Calculated properties

According to r2SCAN, Fe3Co4Mn3 (P3m1) has a volume of 12.4 Å³ per atom. According to HSE06, LuRu2BP (Cmcm) has a volume of 14.4 Å³ per atom. According to rVV10, Fe2MnNi (Fm-3m) has a volume of 11.6 Å³ per atom. At the SevenNet-0 (machine-learned potential) level, PbSn2ZnTe4 (Pmm2) shows a volume of 31.7 Å³ per atom. At the PBEsol level, Cs2SiF6 (caesium hexafluorosilicate) (Fm-3m) shows a volume of 19.3 Å³ per atom. In the lab, it shows a volume of 19.52 Å³/atom (diffraction). According to r2SCAN, Hf5Au3 (P4/mmm) has a volume of 20.0 Å³ per atom. According to r2SCAN, Ba2Ag4Sn3As (P-4m2) has a volume of 26.2 Å³ per atom. At the PET-OMat-S (machine-learned potential) level, Mo2S3 (molybdenum(III) sulfide) (P21/m) (+1.5% uniaxial strain along [010]) shows a volume of 16.8 Å³ per atom. As measured, unstrained Mo2S3 (P21/m) has a volume of 16.48 Å³/atom (diffraction). At the PBEsol level, V7Co (Pm-3) shows a volume of 12.6 Å³ per atom. At the GFN1-xTB (tight binding) level, Pd6Se (R-3m) shows a volume of 15.7 Å³ per atom. According to r2SCAN, BaLa2MnS5 (I4/mcm) (spins alternating (101) planes) has a volume of 24.6 Å³ per atom. In the lab, BaLa2MnS5 (I4/mcm) shows a volume of 24.61 Å³/atom (diffraction). According to OFR2, Ge9Si (I-4) has a volume of 22.3 Å³ per atom. At the PBEsol level, Fe5GaIn2 (P4/mmm) shows a volume of 13.6 Å³ per atom. According to rVV10, TiSn3SSe7 (P3m1) (at 3 GPa) has a volume of 23.8 Å³ per atom. At the r2SCAN level, HfZrMo4O16 (Pm) shows a volume of 18.0 Å³ per atom. According to PET-OMat-S (machine-learned potential), AgNaVF6 (F-43m) has a volume of 17.4 Å³ per atom. According to SevenNet-l3i5 (machine-learned potential), Sc4As3S (Cmmm) has a volume of 20.2 Å³ per atom. According to r²SCAN+D3(BJ), LuInCl6 (C2/m) has a volume of 27.5 Å³ per atom. According to PET-MAD-S 1.6+D3(BJ) (machine-learned potential), NOClF4 (I4cm) (at 2 GPa) has a volume of 12.8 Å³ per atom. According to PET-OMat-S (machine-learned potential), TaAlCo3Ni (R3m) has a volume of 12.2 Å³ per atom. According to r2SCAN, VWO5 (C2/c) has a volume of 14.2 Å³ per atom. At the PBEsol level, Ta5Mn3 (P4/mmm) shows a volume of 14.9 Å³ per atom. At the r²SCAN+rVV10 level, C4H10Br2CuN10 (P-1) shows a volume of 10.5 Å³ per atom. Experiment gives C4H10Br2CuN10 (P-1) a volume of 11.06 Å³/atom (295 K, diffraction). At the HSE06+D3(BJ) level, IAtCl2 (P-1) shows a volume of 33.7 Å³ per atom.